Compound, Symmetry, Case, Theory, Remark, Result, observed
Sr2ScTaO6, P4/mmm, -, TASK, doubtful, hole mass (harmonic mean over directions) 0.773 m_e, -
Rh2PdZn3, P4/mmm, -, HSE, -, density of states within about 0.2 eV of the Fermi level 0.290 states/eV per atom; shear modulus (Hill average) 74.51 GPa; Young's modulus (Hill average) 195.0 GPa; elastic constant C11 238.0 GPa; elastic constant C12 137.8 GPa; elastic constant C13 135.2 GPa, -
NiAg2Cu3, P2/m, -, r2SCAN+rVV10, -, volume 13 Å³/atom, -
hexagonal HgO, -, under biaxial strain of +1.5% in the (11-20) plane, HSE12s, -, theoretical smallest direct gap 2.898 eV, -
AuAs, Imma, -, GGA-PBEsol, -, density 11.45 g/cm³; mean distance to the nearest neighbour 2.517 Å; lattice constant a 3.627 Å; lattice constant b 10.25 Å; lattice constant c 4.241 Å; mean distance from the As site to its 4 nearest neighbours 2.517 Å, -
ordered Sc0.8Al0.2N, I4/m, -, r²SCAN, -, elastic Debye temperature 923.4 K, -
RbTl2CO3F, P21/m, -, HSE, -, theoretical band gap 4.1 eV, -
LaLuCu2O2Te2, P4mm, -, r²SCAN, -, elastic constant C13 53.23 GPa; elastic constant C33 99.55 GPa; elastic constant C44 0.53 GPa; Poisson's ratio (Hill average) 0.418, -
BaGa4Si3, P4/mmm, -, r2SCAN+SOC, -, density of states within about 0.2 eV of the Fermi level 0.279 states/eV per atom, -
Na2AgNbO4, I-42m, -, LDA, doubtful: it includes the strain energy of another functional's geometry, energy of formation -2.0 eV/atom, -
KYTe2, P-3m1, -, SG4, without LO-TO splitting, top optical phonon 191 cm-1, -
ordered BeSe0.5Te0.5, I-42d, -, LDA, -, static permittivity 8, -
CrAgTe4, P2/m, -, r²SCAN, not the ground state, density 6.487 g/cm³; mean distance to the nearest neighbour 2.740 Å; lattice constant a 5.558 Å; lattice constant b 4.106 Å; lattice constant c 7.520 Å; β of the conventional cell 91.25 °, -
Zn3WN4, I-42m, -, r²SCAN, -, volume 12 Å³/atom, -
ordered MgHf0.5Zr0.5N2, P2/m, -, PET-OMat-S (machine-learned potential), -, bulk modulus 175 GPa, -
ordered ZrVSn0.25Ge0.75, I4mm, -, HSE12s, -, density of states within about 0.4 eV of the Fermi level 0.349 states/eV per atom; energy of mixing from ZrVSn and ZrVGe in the P4/nmm structure 17.70 meV/atom, -
weberite-type La3TaO7, -, +0.5% uniaxial strain parallel to [100], PET-OMat-S (machine-learned potential), -, volume 15 Å³/atom, -
CdSc2O4, P-42m, -, GGA-PBEsol, -, hole mass (harmonic mean over directions) 1.889 m_e; shear modulus (Hill average) 21.89 GPa; Young's modulus (Hill average) 59.94 GPa; elastic constant C11 98.86 GPa; elastic constant C12 82.10 GPa, -
ZnO2, Pa-3, +0.5% biaxial strain in the (110) plane, PBEsol+D3, -, theoretical smallest direct gap 2.414 eV, -
YSi, Cmcm, on the lattice of LuSi, GGA-PBEsol, -, lowest optical phonon at the zone centre (negative if imaginary) 168.8 cm⁻¹, -
Y2Se2Te, Immm, -, r²SCAN, -, volume 32 Å³/atom, -
SrMgRh2N2, P4/mmm, -, r²SCAN, -, energy of formation -0.3 eV/atom, -
cooperite (PtS), -, -1% uniaxial strain parallel to [100], GW (G0W0@r2SCAN), -, theoretical smallest direct gap 1.463 eV, "unstrained PtS (P42/mmc): band gap 1.4 eV (powder, diffuse reflectance)"
Ca2AuN, R3m, at the lattice parameters of Sr2AuN, mTASK, -, theoretical smallest direct gap 1.936 eV, -
α-KHF2, -, -, GGA-PBEsol, -, volume 13 Å³/atom, volume 13.68 Å³/atom (diffraction)
LaF2I, R-3m, -, CHGNet 0.3.0+D3(BJ) (machine-learned potential), -, volume 23 Å³/atom, -
LiCuTe, F-43m, -, DD-r2SCANH, -, theoretical band gap 2.1 eV, -
RbLiO, P4/nmm, -, GGA-PBEsol, "doubtful: the k-mesh, or the interpolation on it, may be too coarse", lattice thermal conductivity along the c axis at 300 K 0.247 W/(m K), -
Au2AgZn, P4/mmm, under 6 GPa, GGA-PBEsol, -, lowest optical phonon at the zone centre (negative if imaginary) 73.26 cm⁻¹, -
K3Mg2BiO6, C2/m, -, GGA-PBEsol, doubtful, hole mass (harmonic mean over directions) 2.281 m_e, -
La2PtSe, R-3m, -, rev-vdW-DF2, -, lowest optical phonon at the zone centre (negative if imaginary) 77.96 cm⁻¹, -
WC-type RuB, -, -, LDA, -, density of states within about 0.2 eV of the Fermi level 0.267 states/eV per atom; mean Fermi velocity 6.784 10⁵ m/s, -